DFT results

- Ca2Pd3AgGa4 in P-4m2, #115, -0.5% biaxial strain in the (001) plane: r2SCAN atomic volume 19 Å³ per atom
- Ni3Ga in I4/mmm, #139: WC (remark: doubtful: it includes the strain energy of another functional's geometry) formation energy -0.3 eV/atom
- CoIn2TiO6 in R3, #146, +1.5% biaxial strain in the (0001) plane: PBEsol+DMFT largest long-lived d-shell local moment in the paramagnetic state 2.854 μ_B, highest instantaneous on-site magnetic moment of the d electrons 2.881 μ_B
- C22H12S4 in P-1, #2, at 1 GPa: rVV10 (remark: doubtful: the cell isn't fully relaxed) atomic volume 10 Å³ per atom [experiment: C22H12S4 (P-1) at ambient pressure: volume 10.92 Å³/atom (93 K, diffraction)]
- C2H7ClN4O5 in P21/c, #14: r2SCAN+D3(BJ) (remark: doubtful: two programs disagree under rVV10) b-axis lattice constant 9.536 angstrom
- CoTeCl in P-1, #2, on the lattice of CoSeCl: MS-B86bl calculated E_gap 0.8 eV
- La2PtAs2 in P63/mmc, #194, +1.5% biaxial strain in the (0001) plane: PET-OMAD-S (machine-learned potential) E_strain 4.482 meV/atom, ⟨σ∥⟩ (tension positive) 2.017 GPa
- SrPd2Si2 in P4/nmm, #129: LDA near-Fermi-level density of states (DOS, window half-width ≈ 0.2 eV) 0.465 states/eV per atom
- MoPd3Te2Se6 in P1: PET-OMAD-S (machine-learned potential) Hill shear modulus 24.24 GPa, VRH Young's modulus 64.05 GPa, Poisson's ratio (Voigt–Reuss–Hill average) 0.321, polycrystalline longitudinal elastic wave velocity vl 3.469 km s⁻¹, S-wave velocity of the polycrystalline material 1.780 km s⁻¹, elastic Debye temperature θD 216.2 K
- BePb3S4 in I-42m, #121, on the lattice of BeHg3S4: r2SCAN mean nearest-neighbor separation 2.219 angstrom, average nearest-neighbor distance at the 4-coordinate Pb site 2.645 angstrom
- LaH2Br in R-3m, #166, +1.5% shear strain between [11-20] and [0001]: vdW-DF calculated E_gap 2.5 eV
- Pb2Sn2CdS5 in R3m, #160: MACE-MPA-0 (machine-learned potential) elastic stiffness constant C44 25.95 GPa, Poisson's ratio (Voigt–Reuss–Hill average) 0.340, polycrystalline longitudinal elastic wave velocity vl 3.489 km s⁻¹, S-wave velocity of the polycrystalline material 1.718 km s⁻¹, elastic Debye temperature θD 196.4 K
- NbRh2Zn in I4/mmm, #139: PET-OMat-S (machine-learned potential) (remark: without LO-TO splitting) maximum zone-center phonon frequency (no LO-TO splitting) 209 1/cm
- C6H7N3O3 in P21/c, #14: r2SCAN+D3(BJ) cell length a 9.040 angstrom, b-axis lattice constant 11.20 angstrom, cell parameter along the c axis 6.641 angstrom, ρ 1.674 g/cm^3, mean nearest-neighbor separation 1.131 angstrom, angle β between the conventional lattice vectors a and c 93.75 degrees
- Pt2Si3 in P63/mmc, #194, +3% biaxial strain in the (10-10) plane, other dimensions held: r2SCAN mean nearest-neighbor separation 2.502 angstrom, shortest Pt–neighbor distance in the first coordination shell 2.456 angstrom, maximum first-shell bond length around platinum 2.809 angstrom
- BaRu2SbP in I4mm, #107: rSCAN (remark: doubtful: it includes the strain energy of another functional's geometry) formation energy -0.8 eV/atom